Relaxed structures from a DFT study of Ta on Sb's site in Sb2S3 (Pnma)

They can include metastable forms and reference structures, such as a clean host or a free molecule. Learned potentials proposed many of the starting structures, and made any amorphous part.

A periodic cell (S36Sb23Ta, charge +2), relaxed in r2SCAN+rVV10 with forces of up to 0.11 eV/Å left:
60
Lattice="0 0 -11.2231 0 -11.4668 0 -11.522 0 0" pbc="T T T"
Sb -6.017 -6.96 -10.516
Sb -2.163 -6.849 -10.456
S -1.192 -0.813 -10.534
Sb -9.878 -6.983 -10.439
S -5.714 -1.518 -10.068
S -9.353 -1.43 -10.147
S -9.992 -9.412 -9.69
S -1.935 -9.205 -9.658
S -5.948 -9.249 -9.519
Sb -11.392 -2.253 -8.992
Sb -7.593 -2.649 -8.861
S -7.966 -6.392 -8.754
S -4 -6.315 -8.73
S -0.144 -6.266 -8.69
Sb -3.876 -2.501 -8.636
S -3.638 -0.422 -7.359
S -7.577 -0.572 -7.346
S -11.384 -0.43 -7.272
Sb -3.979 -8.328 -7.154
Sb -7.845 -8.371 -7.135
Sb -0.138 -8.291 -7.133
S -5.451 -3.356 -6.803
S -9.53 -3.438 -6.611
S -1.79 -3.446 -6.523
S -5.926 -7.211 -6.004
S -9.722 -7.216 -5.856
S -2.059 -7.162 -5.941
Sb -9.429 -1.174 -5.61
Sb -5.623 -1.133 -5.625
Sb -1.734 -1.18 -5.504
Sb -11.355 -4.504 -4.927
Sb -3.617 -4.554 -4.794
Sb -7.561 -4.611 -4.697
S -4.006 -9.985 -4.568
S -0.204 -9.976 -4.578
S -7.869 -10.037 -4.492
S -7.456 -2.283 -3.943
S -11.385 -2.289 -3.821
S -3.747 -2.293 -3.807
Sb -9.819 -8.928 -3.281
Sb -2.113 -8.826 -3.335
Sb -5.938 -8.923 -3.241
S -9.431 -5.182 -3.079
S -1.784 -5.195 -3.091
S -5.652 -5.24 -3.028
S -5.886 -10.971 -1.762
S -2.007 -10.814 -1.768
S -9.978 -10.932 -1.628
Sb -1.775 -3.143 -1.64
Sb -9.446 -3.171 -1.474
Sb -5.62 -3.223 -1.503
S -0.236 -8.006 -1.129
S -7.844 -8.05 -1.024
S -4.018 -8.015 -0.991
S -11.373 -4.245 -0.308
S -3.655 -4.205 -0.272
S -7.572 -4.339 -0.222
Ta -0.209 -10.137 -0.122
Sb -7.803 -10.305 -0.01
Sb -3.972 -10.299 -0.026

A periodic cell (S36Sb23Ta), relaxed in r2SCAN+rVV10 with forces of up to 0.10 eV/Å left:
60
Lattice="0 0 -11.2231 0 -11.4668 0 -11.522 0 0" pbc="T T T"
S -1.028 -0.788 -10.854
Sb -9.655 -6.985 -10.569
Sb -5.827 -7.013 -10.607
Sb -1.957 -6.863 -10.483
S -9.32 -1.432 -10.239
S -5.632 -1.438 -10.185
S -9.835 -9.419 -9.756
S -1.779 -9.242 -9.738
S -5.781 -9.276 -9.581
Sb -7.517 -2.575 -9.056
Sb -0.462 -2.349 -8.986
S -7.81 -6.418 -8.822
S -3.834 -6.368 -8.793
S -0.003 -6.302 -8.773
Sb -3.555 -2.673 -8.704
S -3.793 -0.58 -7.359
S -7.662 -0.613 -7.337
S -0.159 -0.503 -7.303
Sb -7.728 -8.374 -7.202
Sb -3.856 -8.367 -7.199
Sb -0.016 -8.307 -7.177
S -9.624 -3.52 -6.566
S -5.747 -3.532 -6.462
S -2.025 -3.463 -6.477
S -5.8 -7.211 -6.068
S -1.936 -7.157 -6.028
S -9.608 -7.203 -5.939
Sb -9.612 -1.263 -5.62
Sb -5.832 -1.232 -5.603
Sb -1.972 -1.164 -5.546
Sb -11.416 -4.59 -4.752
Sb -7.717 -4.566 -4.799
Sb -3.891 -4.59 -4.777
S -7.753 -10.032 -4.553
S -3.88 -9.951 -4.614
S -0.074 -9.939 -4.623
S -7.716 -2.267 -3.863
S -0.016 -2.303 -3.834
S -3.896 -2.383 -3.671
Sb -1.989 -8.755 -3.403
Sb -9.675 -8.911 -3.305
Sb -5.837 -8.926 -3.274
S -5.816 -5.265 -3.013
S -1.884 -5.261 -3.044
S -9.606 -5.168 -3.023
S -1.859 -10.754 -1.879
S -5.754 -11.003 -1.843
S -9.799 -10.933 -1.707
Sb -1.898 -3.214 -1.665
Sb -5.722 -3.229 -1.522
Sb -9.593 -3.089 -1.315
S -0.077 -8.011 -1.196
S -7.695 -8.112 -1.051
S -3.897 -8.041 -1.067
S -3.773 -4.239 -0.258
Ta -0.024 -10.146 -0.15
S -7.726 -4.387 -0.231
S -11.511 -4.26 -0.221
Sb -3.798 -10.345 -0.127
Sb -7.654 -10.461 -0.032

A periodic cell (S36Sb23Ta), relaxed in r2SCAN+rVV10 with forces of up to 0.22 eV/Å left:
60
Lattice="0 0 -11.2231 0 -11.4668 0 -11.522 0 0" pbc="T T T"
Sb -5.754 -7.028 -10.535
Sb -9.58 -6.835 -10.389
Sb -1.878 -6.882 -10.261
S -9.681 -1.395 -10.13
S -5.836 -1.431 -10.143
S -1.992 -1.436 -10.099
S -9.83 -9.325 -9.949
S -1.674 -9.342 -9.778
S -5.812 -9.315 -9.605
Sb -3.903 -2.567 -8.875
Sb -0.055 -2.566 -8.896
Sb -7.758 -2.538 -8.902
S -7.825 -6.466 -8.693
S -3.781 -6.362 -8.683
S -11.417 -6.37 -8.649
S -3.9 -0.572 -7.329
S -0.052 -0.552 -7.334
S -7.723 -0.544 -7.335
Sb -11.051 -8.635 -7.076
Sb -8.059 -8.541 -7.008
Sb -3.892 -8.337 -6.963
S -5.821 -3.473 -6.552
S -1.962 -3.478 -6.581
S -9.639 -3.454 -6.548
S -5.648 -7.15 -5.799
S -2.039 -7.174 -5.763
S -9.598 -7.067 -5.698
Sb -9.654 -1.167 -5.627
Sb -5.795 -1.221 -5.559
Sb -2.004 -1.229 -5.582
Sb -3.91 -4.624 -4.791
Sb -7.739 -4.529 -4.794
Sb -0.049 -4.521 -4.773
S -11.471 -9.978 -4.673
S -3.845 -10.061 -4.595
S -7.737 -10.016 -4.542
S -7.706 -2.272 -3.793
S -3.897 -2.293 -3.814
S -0.055 -2.258 -3.807
Sb -1.965 -8.68 -3.69
Sb -9.6 -8.829 -3.352
Sb -5.743 -8.824 -3.321
S -5.802 -5.226 -3.026
S -1.963 -5.151 -3.029
S -9.639 -5.122 -3.02
S -5.711 -10.949 -1.862
S -9.853 -10.856 -1.746
S -1.729 -10.866 -1.695
Sb -5.773 -3.195 -1.534
Sb -9.619 -3.104 -1.506
Sb -1.972 -3.116 -1.523
S -0.062 -7.761 -1.386
S -7.62 -8.019 -1.123
S -3.867 -7.983 -1.004
Ta -0.05 -9.764 -0.414
S -7.716 -4.269 -0.254
S -0.027 -4.192 -0.255
S -3.841 -4.288 -0.247
Sb -7.621 -10.29 -0.123
Sb -3.789 -10.292 -0.115

A periodic cell (S36Sb23Ta), relaxed in r2SCAN+rVV10 with forces of up to 0.13 eV/Å left:
60
Lattice="0 0 -11.2231 0 -11.4668 0 -11.522 0 0" pbc="T T T"
S -1.196 -0.844 -10.787
Sb -9.479 -7.021 -10.627
Sb -5.623 -6.996 -10.601
Sb -1.695 -6.956 -10.573
S -9.651 -1.171 -10.336
S -5.865 -1.356 -10.185
S -9.625 -9.398 -9.728
S -1.599 -9.323 -9.749
S -5.633 -9.283 -9.608
Sb -7.802 -2.332 -9.078
Sb -0.545 -2.406 -8.965
S -7.626 -6.397 -8.843
S -3.667 -6.422 -8.848
S -11.376 -6.323 -8.821
Sb -3.578 -2.718 -8.607
S -3.885 -0.574 -7.367
S -7.852 -0.471 -7.316
S -0.274 -0.52 -7.308
Sb -3.714 -8.361 -7.2
Sb -11.4 -8.303 -7.191
Sb -7.584 -8.332 -7.233
S -9.751 -3.489 -6.545
S -5.929 -3.477 -6.536
S -2.156 -3.452 -6.468
S -5.645 -7.215 -6.05
S -9.484 -7.174 -5.977
S -1.808 -7.149 -6.038
Sb -9.811 -1.214 -5.623
Sb -5.999 -1.203 -5.598
Sb -2.134 -1.13 -5.512
Sb -4.061 -4.566 -4.774
Sb -0.028 -4.586 -4.758
Sb -7.826 -4.516 -4.834
S -3.706 -9.955 -4.586
S -11.454 -9.937 -4.648
S -7.619 -10.01 -4.545
S -7.829 -2.233 -3.855
S -0.156 -2.307 -3.828
S -4.042 -2.325 -3.732
Sb -1.813 -8.777 -3.373
Sb -9.542 -8.911 -3.282
Sb -5.704 -8.915 -3.263
S -2.045 -5.244 -3.066
S -9.723 -5.155 -3.033
S -5.94 -5.202 -3.002
S -5.589 -11.007 -1.867
S -1.654 -10.798 -1.859
S -9.654 -10.955 -1.775
Sb -2.051 -3.21 -1.653
Sb -5.881 -3.158 -1.485
Sb -9.753 -3.09 -1.433
S -11.382 -8.179 -1.072
S -7.545 -8.135 -1.1
S -3.728 -8.063 -1.09
S -0.133 -4.258 -0.272
S -7.873 -4.264 -0.221
S -3.926 -4.202 -0.246
Sb -3.568 -10.36 -0.137
Sb -7.399 -10.473 -0.04
Ta -11.283 -10.434 -0.035

A periodic cell (S36Sb23Ta, charge -2, atomic moments summing to 1.1 μB), relaxed in r2SCAN+rVV10 with forces of up to 0.11 eV/Å left:
60
Lattice="0 0 -11.2231 0 -11.4668 0 -11.522 0 0" pbc="T T T"
Sb -9.784 -6.967 -10.661
Sb -1.958 -6.954 -10.662
S -10.063 -0.866 -10.657
Sb -5.85 -6.966 -10.527
S -1.62 -0.907 -10.473
S -5.98 -1.488 -10.027
S -9.879 -9.303 -9.764
S -1.828 -9.295 -9.746
S -5.849 -9.213 -9.505
Sb -11.055 -2.453 -9.072
Sb -3.976 -2.523 -9.036
S -7.868 -6.382 -8.847
S -3.839 -6.371 -8.823
S -0.073 -6.284 -8.845
Sb -7.904 -2.827 -8.706
Sb -7.767 -8.33 -7.264
Sb -3.896 -8.327 -7.257
S -7.745 -0.697 -7.309
S -11.361 -0.586 -7.287
S -3.822 -0.569 -7.286
Sb -0.056 -8.257 -7.228
S -1.854 -3.535 -6.461
S -5.686 -3.53 -6.419
S -9.535 -3.539 -6.327
S -5.826 -7.216 -6.065
S -9.652 -7.135 -6.014
S -1.973 -7.135 -6.016
Sb -1.869 -1.227 -5.641
Sb -9.535 -1.183 -5.529
Sb -5.679 -1.239 -5.549
Sb -7.589 -4.602 -4.689
Sb -3.775 -4.557 -4.709
Sb -0.009 -4.586 -4.696
S -7.817 -9.987 -4.585
S -3.892 -9.98 -4.574
S -0.102 -9.907 -4.607
S -3.787 -2.257 -3.764
S -11.502 -2.33 -3.683
S -7.592 -2.348 -3.684
Sb -5.849 -8.963 -3.29
Sb -9.722 -8.818 -3.333
Sb -2.007 -8.793 -3.311
S -9.553 -5.24 -2.958
S -5.662 -5.194 -2.891
S -1.899 -5.15 -2.904
S -5.844 -11.003 -1.848
S -9.776 -10.83 -1.819
S -1.929 -10.849 -1.82
Sb -9.545 -3.137 -1.603
Sb -1.841 -3.003 -1.465
Sb -5.738 -3.128 -1.4
S -0.111 -8.153 -1.088
S -3.937 -8.08 -1.064
S -7.725 -8.037 -1.075
S -11.432 -4.177 -0.234
S -7.67 -4.24 -0.194
Ta -0.113 -10.541 -0.072
Sb -3.808 -10.418 -0.075
Sb -7.802 -10.327 -0.088
S -3.766 -4.17 -0.136

A periodic cell (S72Sb47Ta, charge -1, atomic moments summing to 0.6 μB), relaxed in r2SCAN+rVV10:
120
Lattice="0 11.4668 -11.2231 0 -11.4668 -11.2231 -11.522 0 -11.2231" pbc="T T T"
S -11.442 -0.479 -29.747
Sb -11.492 3.171 -29.621
Sb -9.597 -1.241 -28.057
S -11.497 1.459 -27.003
S -7.67 1.458 -26.999
S -7.748 -2.391 -26.076
Sb -9.576 2.533 -25.697
S -9.608 6.233 -25.517
S -9.737 -5.242 -25.433
S -9.598 0.499 -24.213
S -5.757 0.501 -24.2
Sb -9.629 -3.179 -24.017
Sb -5.756 -3.219 -23.991
S -11.471 -7.949 -23.561
S -7.674 3.419 -23.453
S -11.498 3.446 -23.426
S -7.647 7.228 -22.772
S -7.756 -4.262 -22.7
S -11.432 7.216 -22.651
Ta -11.455 -10.212 -22.613
Sb -7.69 1.155 -22.47
Sb -3.78 1.178 -22.459
S -10.462 10.613 -21.927
Sb -9.574 -6.869 -21.754
Sb -9.607 4.56 -21.715
Sb -5.685 4.568 -21.67
S -9.638 -1.417 -21.361
S -5.803 -1.437 -21.343
S -2.107 -1.432 -21.286
S -9.719 -9.226 -20.956
S -1.649 2.135 -20.989
S -9.566 2.316 -20.664
S -5.683 2.265 -20.741
Sb -7.389 8.936 -20.275
Sb -3.94 -2.619 -20.072
Sb -7.742 -2.528 -20.113
S -11.505 -6.311 -19.996
S -7.723 -6.338 -19.964
S -3.728 5.122 -20.003
S -7.592 5.225 -19.965
S -3.836 -6.291 -19.922
S -3.897 -0.552 -18.562
S -7.747 -0.503 -18.584
Sb -11.514 3.177 -18.464
Sb -7.653 3.187 -18.484
S -7.532 10.841 -18.53
Sb -7.692 -8.334 -18.372
Sb -3.783 3.164 -18.405
S -9.642 -3.46 -17.8
S -5.832 -3.428 -17.79
S -1.899 -3.442 -17.83
S -9.513 7.941 -17.736
S -5.766 7.898 -17.448
S -9.599 -7.176 -17.16
S -5.793 -7.212 -17.184
S -9.569 4.315 -17.247
S -5.667 4.28 -17.199
S -1.858 4.297 -17.16
S -1.937 -7.223 -17.14
Sb -9.645 -1.181 -16.866
Sb -5.768 -1.156 -16.831
Sb -1.931 -1.203 -16.814
Sb -5.771 10.269 -16.721
Sb -7.733 -4.545 -16.122
Sb -3.801 -4.57 -16.026
Sb -0.065 -4.58 -15.992
Sb -7.771 6.87 -15.972
Sb -3.916 6.825 -15.872
S -11.467 1.496 -15.835
S -7.664 1.517 -15.82
S -3.792 1.474 -15.796
S -3.803 -10.043 -15.731
S -7.728 -2.308 -15.074
S -3.861 -2.26 -15.126
S -0.012 -2.272 -15.098
S -3.797 9.075 -14.851
Sb -1.864 -8.902 -14.552
Sb -5.73 2.616 -14.579
Sb -9.575 2.701 -14.642
Sb -5.736 -8.941 -14.474
Sb -1.88 2.571 -14.533
S -5.752 -5.234 -14.349
S -1.971 -5.149 -14.273
S -1.831 6.207 -14.155
S -5.771 6.155 -14.134
S -5.747 0.588 -13.08
S -9.649 0.717 -13.071
S -1.896 0.55 -13.008
S -1.705 -10.934 -12.914
Sb -9.626 -3.195 -12.857
Sb -5.789 -3.197 -12.892
Sb -1.9 8.275 -12.737
Sb -1.97 -3.047 -12.538
S -3.796 -8.062 -12.295
S -7.644 3.501 -12.276
S -3.84 3.483 -12.244
S -3.923 -4.282 -11.494
S -0.106 -4.293 -11.447
Sb -7.724 1.203 -11.352
S -3.806 7.191 -11.429
Sb -3.903 1.207 -11.275
Sb -0.062 1.143 -11.235
Sb -1.786 -6.92 -10.634
Sb -5.756 4.57 -10.51
Sb -1.914 4.586 -10.464
S -5.752 -1.209 -10.423
S -1.856 -1.433 -10.256
S -5.775 2.291 -9.546
S -1.927 2.297 -9.489
Sb -4.398 -2.675 -8.972
Sb -0.084 -2.565 -8.998
Sb -0.035 9.128 -9.028
S -0.004 5.22 -8.721
S -0.11 -0.562 -7.367
S -4.017 -0.67 -7.329
Sb -3.848 3.15 -7.21
S -2.006 -3.555 -6.535
Sb -1.98 -1.275 -5.671
Sb -0.089 -4.581 -4.788
S -0.041 -2.307 -3.826

A periodic cell (S36Sb23Ta, charge +1, atomic moments summing to 0.5 μB), relaxed in r2SCAN+rVV10 with forces of up to 0.11 eV/Å left:
60
Lattice="0 0 -11.2231 0 -11.4668 0 -11.522 0 0" pbc="T T T"
S -10.468 -0.833 -10.688
Sb -5.563 -6.97 -10.517
Sb -1.696 -6.996 -10.467
Sb -9.424 -6.855 -10.469
S -5.855 -1.497 -10.127
S -2.204 -1.47 -10.121
S -1.583 -9.417 -9.677
S -9.637 -9.229 -9.672
S -5.647 -9.254 -9.523
Sb -0.11 -2.283 -9.014
Sb -4 -2.649 -8.866
Sb -7.792 -2.507 -8.854
S -3.618 -6.418 -8.744
S -11.408 -6.295 -8.713
S -7.588 -6.332 -8.74
S -3.944 -0.604 -7.32
S -7.768 -0.53 -7.332
S -0.054 -0.445 -7.305
Sb -7.572 -8.345 -7.178
Sb -3.702 -8.395 -7.133
Sb -11.398 -8.314 -7.124
S -5.877 -3.47 -6.554
S -1.934 -3.45 -6.623
S -9.65 -3.465 -6.534
S -9.474 -7.17 -5.953
S -5.615 -7.235 -5.999
S -1.807 -7.226 -5.878
Sb -9.68 -1.196 -5.562
Sb -5.836 -1.206 -5.572
Sb -2.024 -1.212 -5.607
Sb -0.099 -4.548 -4.856
Sb -3.931 -4.574 -4.792
Sb -7.783 -4.549 -4.842
S -11.395 -9.979 -4.567
S -7.582 -9.991 -4.551
S -3.707 -10.056 -4.503
S -7.742 -2.327 -3.77
S -3.9 -2.296 -3.844
S -0.066 -2.31 -3.807
Sb -5.648 -8.926 -3.266
Sb -1.78 -8.924 -3.279
Sb -9.478 -8.812 -3.328
S -5.784 -5.26 -3.067
S -9.683 -5.234 -3.085
S -1.984 -5.203 -3.068
S -5.671 -10.978 -1.779
S -9.59 -10.804 -1.786
S -1.627 -10.916 -1.62
Sb -9.664 -3.212 -1.634
Sb -5.801 -3.266 -1.519
Sb -1.969 -3.205 -1.512
S -11.34 -8.004 -1.132
S -3.732 -8.07 -1.011
S -7.547 -8.03 -1.009
S -7.75 -4.308 -0.292
S -3.857 -4.361 -0.235
S -0.045 -4.262 -0.244
Sb -7.613 -10.317 -0.053
Ta -11.38 -10.135 -0.075
Sb -3.777 -10.344 -0.025

A periodic cell (S36Sb23Ta, charge +1, atomic moments summing to 0.6 μB), relaxed in r2SCAN+rVV10 with forces of up to 0.12 eV/Å left:
60
Lattice="0 0 -11.2231 0 -11.4668 0 -11.522 0 0" pbc="T T T"
Sb -7.797 -10.228 -11.195
Sb -5.78 -6.953 -10.536
Sb -9.6 -6.618 -10.462
Sb -1.95 -6.889 -10.372
S -5.814 -1.453 -10.197
S -9.658 -1.422 -10.191
S -1.946 -1.429 -10.193
S -9.86 -9.196 -9.763
S -1.755 -9.307 -9.679
S -5.816 -9.22 -9.521
Sb -0.032 -2.551 -8.944
Sb -7.733 -2.548 -8.925
Sb -3.871 -2.538 -8.926
S -3.816 -6.37 -8.704
S -7.752 -6.313 -8.71
S -0.029 -6.231 -8.674
S -7.726 -0.541 -7.395
S -3.873 -0.535 -7.394
S -0.026 -0.548 -7.384
Sb -7.709 -8.349 -7.189
Sb -0.002 -8.313 -7.172
Sb -3.85 -8.399 -7.105
S -9.617 -3.468 -6.609
S -5.789 -3.452 -6.641
S -1.947 -3.46 -6.627
S -5.781 -7.241 -6
S -9.613 -7.227 -5.885
S -1.923 -7.222 -5.927
Sb -9.645 -1.196 -5.655
Sb -5.801 -1.2 -5.645
Sb -1.956 -1.197 -5.649
Sb -3.845 -4.554 -4.858
Sb -7.697 -4.55 -4.846
Sb -0.013 -4.543 -4.841
S -0.056 -10.035 -4.613
S -7.737 -10.047 -4.521
S -3.864 -10.022 -4.541
S -7.684 -2.297 -3.864
S -3.88 -2.29 -3.893
S -0.03 -2.283 -3.872
Sb -9.668 -8.914 -3.388
Sb -1.96 -8.886 -3.348
Sb -5.815 -8.922 -3.205
S -9.614 -5.182 -3.102
S -5.761 -5.235 -3.105
S -1.941 -5.184 -3.107
S -5.8 -10.959 -1.751
S -1.791 -10.828 -1.656
S -9.849 -10.88 -1.644
Sb -9.593 -3.164 -1.561
Sb -5.744 -3.227 -1.58
Sb -1.942 -3.166 -1.57
S -11.487 -7.817 -1.152
S -7.694 -7.981 -1.022
S -3.898 -8.037 -1.01
S -7.694 -4.323 -0.309
S -3.812 -4.325 -0.296
S 0 -4.243 -0.303
Ta -0.006 -9.868 -0.181
Sb -3.885 -10.325 -0.048

A periodic cell (S36Sb23Ta, charge +1, atomic moments summing to 0.6 μB), relaxed in r2SCAN+rVV10 with forces of up to 0.14 eV/Å left:
60
Lattice="0 0 -11.2231 0 -11.4668 0 -11.522 0 0" pbc="T T T"
Sb -7.92 -10.334 -11.205
Sb -9.851 -6.944 -10.562
Sb -5.998 -7.002 -10.487
Sb -2.117 -6.923 -10.503
S -1.199 -0.922 -10.489
S -9.347 -1.475 -10.145
S -5.689 -1.531 -10.063
S -10.012 -9.386 -9.731
S -1.955 -9.266 -9.657
S -5.932 -9.286 -9.51
Sb -11.362 -2.362 -8.977
Sb -7.562 -2.674 -8.862
S -7.93 -6.431 -8.769
S -3.979 -6.349 -8.755
S -0.144 -6.288 -8.756
Sb -3.838 -2.508 -8.645
S -3.601 -0.43 -7.358
S -7.56 -0.605 -7.347
S -11.33 -0.5 -7.28
Sb -7.834 -8.387 -7.155
Sb -3.962 -8.338 -7.159
Sb -0.123 -8.281 -7.176
S -5.419 -3.374 -6.812
S -9.464 -3.497 -6.553
S -1.751 -3.468 -6.523
S -5.908 -7.241 -5.995
S -2.04 -7.161 -5.963
S -9.715 -7.216 -5.897
Sb -9.378 -1.205 -5.596
Sb -5.557 -1.15 -5.621
Sb -1.674 -1.191 -5.52
Sb -11.323 -4.536 -4.905
Sb -3.589 -4.58 -4.791
Sb -7.53 -4.641 -4.691
S -3.993 -10.01 -4.558
S -0.202 -9.981 -4.573
S -7.875 -10.07 -4.502
S -7.407 -2.315 -3.921
S -11.357 -2.314 -3.813
S -3.721 -2.3 -3.835
Sb -2.1 -8.848 -3.272
Sb -9.828 -8.979 -3.237
Sb -5.938 -8.98 -3.245
S -9.4 -5.211 -3.067
S -1.776 -5.205 -3.078
S -5.599 -5.26 -3.012
S -5.923 -11.015 -1.764
S -2.006 -10.878 -1.77
S -9.968 -10.993 -1.636
Sb -1.758 -3.144 -1.618
Sb -9.416 -3.18 -1.475
Sb -5.574 -3.235 -1.506
S -0.19 -8.022 -1.104
S -7.853 -8.087 -1.027
S -4.022 -8.081 -1.017
S -11.357 -4.268 -0.325
S -7.528 -4.343 -0.238
S -3.617 -4.226 -0.25
Ta -0.264 -10.241 -0.086
Sb -4.023 -10.355 -0.043

A periodic cell (S36Sb23Ta, charge +2), relaxed in HSE06:
60
Lattice="0 0 -11.2231 0 -11.4668 0 -11.522 0 0" pbc="T T T"
Sb -5.536 -6.992 -10.557
S -10.393 -0.788 -10.575
Sb -9.384 -6.862 -10.469
Sb -1.679 -7.019 -10.418
S -2.177 -1.449 -10.151
S -5.803 -1.527 -10.045
S -1.561 -9.414 -9.679
S -9.634 -9.201 -9.686
S -5.633 -9.239 -9.54
Sb -0.133 -2.217 -9.01
Sb -3.917 -2.638 -8.859
S -3.596 -6.446 -8.766
S -7.565 -6.339 -8.771
S -11.403 -6.306 -8.714
Sb -7.614 -2.49 -8.606
S -3.912 -0.608 -7.334
S -7.871 -0.429 -7.326
S -0.119 -0.444 -7.265
Sb -7.57 -8.3 -7.188
Sb -3.705 -8.368 -7.134
Sb -11.39 -8.279 -7.137
S -6.053 -3.329 -6.801
S -1.946 -3.441 -6.587
S -9.701 -3.442 -6.506
S -5.619 -7.238 -6.016
S -1.808 -7.259 -5.865
S -9.47 -7.176 -5.947
Sb -2.055 -1.198 -5.616
Sb -5.852 -1.142 -5.614
Sb -9.751 -1.187 -5.528
Sb -0.115 -4.495 -4.93
Sb -7.873 -4.544 -4.76
Sb -3.908 -4.615 -4.688
S -11.382 -9.983 -4.57
S -7.563 -9.985 -4.552
S -3.717 -10.053 -4.495
S -4.049 -2.291 -3.961
S -7.742 -2.295 -3.824
S -0.097 -2.32 -3.817
Sb -1.77 -8.977 -3.292
Sb -9.469 -8.87 -3.336
Sb -5.642 -8.957 -3.247
S -9.683 -5.192 -3.091
S -2.062 -5.164 -3.094
S -5.822 -5.223 -3.035
S -9.578 -10.801 -1.752
S -5.676 -10.954 -1.737
S -1.607 -10.909 -1.603
Sb -9.691 -3.172 -1.64
Sb -5.839 -3.259 -1.486
Sb -2.023 -3.177 -1.499
S -11.322 -8.018 -1.142
S -3.72 -8.08 -1.014
S -7.542 -8.023 -0.984
S -7.8 -4.241 -0.283
S -0.104 -4.222 -0.335
S -3.878 -4.331 -0.234
Ta -11.372 -10.108 -0.119
Sb -7.606 -10.281 -0.021
Sb -3.779 -10.315 -0.016

A periodic cell (S36Sb23Ta), relaxed in HSE06:
60
Lattice="0 0 -11.2231 0 -11.4668 0 -11.522 0 0" pbc="T T T"
S -10.592 -0.782 -10.856
Sb -5.583 -7.014 -10.615
Sb -1.742 -6.962 -10.492
Sb -9.456 -6.849 -10.478
S -2.359 -1.426 -10.249
S -6.091 -1.464 -10.115
S -1.605 -9.37 -9.728
S -9.679 -9.207 -9.713
S -5.701 -9.233 -9.552
Sb -4.103 -2.544 -9.032
Sb -11.073 -2.291 -8.966
S -3.633 -6.436 -8.801
S -11.439 -6.303 -8.752
S -7.644 -6.343 -8.788
Sb -7.982 -2.64 -8.709
S -7.785 -0.622 -7.275
S -3.953 -0.621 -7.313
S -11.41 -0.501 -7.266
Sb -7.601 -8.31 -7.227
Sb -3.727 -8.348 -7.17
Sb -11.421 -8.273 -7.143
S -1.95 -3.503 -6.533
S -9.608 -3.454 -6.41
S -5.822 -3.509 -6.43
S -5.65 -7.218 -6.062
S -9.505 -7.155 -6
S -1.837 -7.198 -5.93
Sb -2.009 -1.277 -5.618
Sb -5.782 -1.237 -5.578
Sb -9.637 -1.179 -5.501
Sb -7.713 -4.552 -4.764
Sb -3.866 -4.544 -4.737
Sb -0.156 -4.548 -4.73
S -11.439 -9.906 -4.574
S -7.604 -9.94 -4.57
S -3.735 -10.016 -4.51
S -3.86 -2.269 -3.815
S -0.074 -2.3 -3.781
S -7.691 -2.372 -3.679
Sb -9.504 -8.781 -3.362
Sb -5.668 -8.941 -3.265
Sb -1.827 -8.877 -3.29
S -9.675 -5.237 -3.048
S -5.751 -5.229 -3.002
S -1.972 -5.14 -2.986
S -5.692 -10.958 -1.778
S -9.613 -10.718 -1.811
S -1.678 -10.839 -1.656
Sb -9.664 -3.238 -1.648
Sb -5.827 -3.245 -1.494
Sb -1.968 -3.098 -1.336
S -11.372 -7.96 -1.195
S -3.765 -8.055 -1.018
S -7.553 -8.02 -1.015
S -7.769 -4.273 -0.262
S -3.867 -4.342 -0.218
S -0.015 -4.22 -0.199
Sb -7.566 -10.301 -0.071
Ta -11.367 -10.052 -0.11
Sb -3.698 -10.381 -0.041

A periodic cell (S36Sb23Ta, charge -1, net moment 1 μB), relaxed in HSE06:
60
Lattice="0 0 -11.2231 0 -11.4668 0 -11.522 0 0" pbc="T T T"
S -10.602 -0.836 -10.839
Sb -5.589 -6.996 -10.561
Sb -1.746 -6.89 -10.635
Sb -9.487 -6.887 -10.547
S -2.358 -1.441 -10.231
S -6.104 -1.483 -10.083
S -1.585 -9.282 -9.786
S -9.667 -9.219 -9.729
S -5.69 -9.23 -9.546
Sb -4.114 -2.564 -9.024
Sb -11.063 -2.346 -8.975
S -7.637 -6.356 -8.811
S -3.668 -6.436 -8.811
S -11.439 -6.296 -8.814
Sb -7.97 -2.71 -8.673
S -7.795 -0.657 -7.271
S -3.948 -0.636 -7.311
S -11.419 -0.545 -7.262
Sb -7.601 -8.298 -7.24
Sb -3.737 -8.331 -7.199
Sb -11.428 -8.239 -7.212
S -1.959 -3.526 -6.502
S -9.603 -3.476 -6.36
S -5.81 -3.521 -6.401
S -5.656 -7.225 -6.048
S -1.836 -7.186 -5.965
S -9.511 -7.147 -6.027
Sb -1.998 -1.277 -5.634
Sb -5.781 -1.246 -5.564
Sb -9.642 -1.18 -5.495
Sb -7.725 -4.564 -4.725
Sb -0.159 -4.562 -4.687
Sb -3.867 -4.546 -4.702
S -11.435 -9.895 -4.577
S -7.617 -9.934 -4.584
S -3.731 -10.013 -4.522
S -3.866 -2.266 -3.792
S -0.078 -2.301 -3.767
S -7.684 -2.363 -3.674
Sb -5.675 -8.966 -3.271
Sb -1.819 -8.881 -3.295
Sb -9.511 -8.784 -3.342
S -9.674 -5.222 -3.014
S -5.753 -5.206 -2.958
S -1.981 -5.132 -2.943
S -5.674 -10.96 -1.783
S -9.591 -10.739 -1.825
S -1.675 -10.861 -1.69
Sb -9.672 -3.187 -1.629
Sb -5.84 -3.201 -1.481
Sb -1.98 -3.067 -1.299
S -11.426 -7.902 -1.158
S -7.555 -8.038 -1.04
S -3.75 -8.042 -1.038
S -7.779 -4.236 -0.252
Ta -11.339 -10.128 -0.152
S -3.884 -4.317 -0.208
S -0.002 -4.208 -0.202
Sb -7.541 -10.314 -0.094
Sb -3.603 -10.331 -0.006
